Within r²SCAN, KCdAlTe3 (C2/c) is found to have an atomic volume of 35.8 A^3/atom.
Within r²SCAN, Ca2AgCuO4 (No. 64) is found to have an atomic volume of 12.8 A^3/atom.
Sc3Rh4Al (P4/nmm) was studied in r²SCAN, where its atomic volume equals 15.7 A^3/atom.
In the lab, Ru2B3 (P63/mmc) shows a volume of 9.36 Å³/atom (diffraction). Within r²SCAN, Ru2B3 (No. 194) is found to have an atomic volume of 9.4 A^3/atom.